Benchmark for C12H12N4S2 (P21/c)

Volume
- lab: 11.16 Å³/atom (300 K, diffraction)
- lab: 10.68 Å³/atom (100 K, diffraction)
- calculated, r2SCAN+rVV10: 10.18 Å³/atom